| crystal | symmetry | case | theory | calculated largest eigenvalue gap in the neighborhood of the Fermi level [eV] | calculated HOMO-LUMO gap [eV] | lab value |
|---|---|---|---|---|---|---|
| MgSnSi2O6 | - | free-standing 2D crystal | DFT (LDA) | 3.784 | 3.784 | - |
| orthorhombic LaScO3 | Pnma, #62 | - | B1WC | 5.608 | 5.608 | band gap 6.0 eV (onset of optical conductivity) |